Cs2AgBiBr6 (space group Fm-3m); HSEsol; calculated VBM–CBM gap 2.13 eV [experiment: band gap = 2.19 eV (elpasolite (double perovskite), powder, indirect)]
RbCO3 (space group R-3c), at the lattice parameters of CsCO3; LDA; calculated VBM–CBM gap 0.00 eV
Al2AsSb (space group P-4m2); r2SCANh; calculated VBM–CBM gap 1.51 eV
LaNbO4 (space group I41/a), ε = +3% along [001], all other strain components zero; HSE06; calculated VBM–CBM gap 5.77 eV [experiment: unstrained LaNbO4 (monoclinic fergusonite, C2/c): band gap = 4.35 eV (powder, UV-vis diffuse reflectance)]
γ-TiCu (space group P4/nmm), (100) plane strained biaxially by -2.4%; GAM; calculated VBM–CBM gap 0.00 eV
3R-WS2 (space group R3m); HSEsol; calculated VBM–CBM gap 1.53 eV [experiment: optical gap = 2.07 eV (3R)]
Ba3Lu2O6 (space group I4/mmm), on the lattice of Ba3In2O6; mBJ; calculated VBM–CBM gap 4.04 eV
NiGaAl (space group F-43m), at the lattice parameters of CuGaAl; PBEsol; calculated VBM–CBM gap 0.00 eV
KNaTl2I4 (space group P2/m), uniaxial [100] strain of -1.5%; GW (G₀W₀@r2SCAN); calculated VBM–CBM gap 4.49 eV
Hf3CO2 (space group Immm), (001) plane strained biaxially by +1%; SCAN; calculated VBM–CBM gap 0.00 eV
TiNb2 (space group I4/mmm); r2SCAN+D3(BJ)-ATM; calculated VBM–CBM gap 0.00 eV
Zr2Pt2GaSb (space group I-42d), +2.4% uniaxial strain along [110]; HSE06; calculated VBM–CBM gap 1.28 eV
Sn2Ge3SeTe4 (space group R3m), (11-20) plane strained biaxially by -1.6%; revPBE0+SOC; calculated VBM–CBM gap 0.68 eV
Y6Ge3Se2S (space group C2/m), (001) plane strained biaxially by -0.75%; HSE06; calculated VBM–CBM gap 0.00 eV
AlB2-type MgB2 (space group P6/mmm), +4.5% shear strain between [1-100] and [11-20]; SCAN+rVV10; calculated VBM–CBM gap 0.00 eV [experiment: unstrained MgB2 (P6/mmm): band gap = 0 eV (a metal, no gap)]
CaGe3S4 (space group Pm), +1.2% biaxial strain in the (010) plane; r2SCANh; calculated VBM–CBM gap 1.17 eV
LuSeO3F (space group P21/m); r2SCAN+rVV10; calculated VBM–CBM gap 4.16 eV
BaRhGa3 (space group I4mm); PBEsol+DMFT; calculated VBM–CBM gap 0.00 eV
GeSiO4 (space group P2221); AM05; calculated VBM–CBM gap 4.71 eV
ScInN2 (space group R3m), -1.5% biaxial strain in the (0001) plane, other dimensions held; rSCAN; calculated VBM–CBM gap 1.70 eV
Zn2SiO4 phase III, (010) plane strained biaxially by -0.5%; HSE06; calculated VBM–CBM gap 4.71 eV [experiment: unstrained Zn2SiO4 (willemite, R-3): band gap = 5.4 eV]
K2CdSnS4 (space group C2), uniaxial [010] strain of +0.8%; AM05; calculated VBM–CBM gap 2.02 eV [experiment: unstrained K2CdSnS4 (monoclinic): band gap = 2.2 eV]
YPb2BiO6 (space group C2/m), at the lattice parameters of YPb2SbO6; M06-SX; calculated VBM–CBM gap 3.33 eV
Cs2SeF2Cl4 (space group I4/mmm); r²SCAN; calculated VBM–CBM gap 2.78 eV